When NaBiS2 (alloy, Fm-3m) is measured, the band gap is 1.4 eV (nanostructure, optical absorption). We ran PBEsol on NaBiS₂ (#141) (uniaxially strained by +0.5% along [110]) and found that its calculated Eg (direct) is 0.884 eV.
When AgBC₄N₄ (#215) is calculated with GW (G₀W₀@HSE06), the calculated Eg (direct) is 8.201 eV and the median optical transition energy is 12.77 eV.
We ran SCAN0 on SiTe (#36) (uniaxially strained by +1.5% along [001]) and found that its calculated Eg (direct) is 1.928 eV.
We ran HSE06 on BeAl₂SiN₄ (#121) and found that its calculated Eg (direct) is 4.718 eV, its shear modulus (VRH average) is 148.9 GPa, its modulus of elasticity (Hill average) is 365.3 GPa, its elastic tensor component C11 is 334.1 GPa, its elastic tensor component C12 is 159.3 GPa and its elastic tensor component C13 is 164.4 GPa.
In the lab, unstrained WO3 (P21/c) shows a smallest direct gap of 3.5 eV (direct optical gap, photoelectrochemical). When WO3 (P4/nmm) (+2.25% shear strain between [001] and [100]) is calculated with N12-SX, the calculated Eg (direct) is 1.998 eV, the strain energy is 1.438 meV per atom and the shearing stress is 1.473 GPa.
Experiment gives BaFBr (P4/nmm) a band gap of 8.3 eV (excitation spectrum threshold). When PbFCl-type BaFBr is calculated with HSEsol, the calculated Eg (direct) is 5.910 eV.
When Rb2NaNF6 (Fm-3m) is calculated with LDA, the calculated Eg (direct) is 2.907 eV.
We ran HSE06+D3 on C₆H₂F₄O₂ (#14) (at a pressure of 0.5 GPa) and found that its calculated Eg (direct) is 4.338 eV.
When Ba₃Be₃As₂PH₃ (#146) ((10-10) biaxial strain, ε = +2.4%) is calculated with r²SCAN+D3(BJ), the calculated Eg (direct) is 2.264 eV.
We ran HSE06 on Li2MgSiTe4 (I-4) (on the lattice of Li2MgGeTe4) and found that its calculated Eg (direct) is 2.672 eV.
When YIrH₆ (#166) is calculated with HSE06, the calculated Eg (direct) is 3.775 eV.
Experiment gives GaS (P63/mmc) a smallest direct gap of 3.05 eV. We ran SCAN on GaS (#139) (remark: doubtful: the gap is so narrow that the bands may be crossed or inverted) and found that its calculated Eg (direct) is 1.788 eV.
When ScAlTe₃ (#36) is calculated with HSE06+D3(BJ), the calculated Eg (direct) is 1.383 eV.
We ran HSE06 on NaGaTe2 (P-4m2) (+0.5% biaxial strain in the (001) plane) and found that its calculated Eg (direct) is 1.191 eV, its median optical transition energy is 5.328 eV, its strain energy is 0.212 meV per atom and its average of the two in-plane principal stresses (tension taken as positive) is 0.251 GPa.
When GeSiO₄ (#109) ((001) biaxial strain, ε = -3%) is calculated with r²SCAN0, the calculated Eg (direct) is 7.024 eV.
When BaSr₃O₈ (#69) (uniaxially strained by -1% along [001]) is calculated with evGW0@PBEsol, the calculated Eg (direct) is 5.216 eV.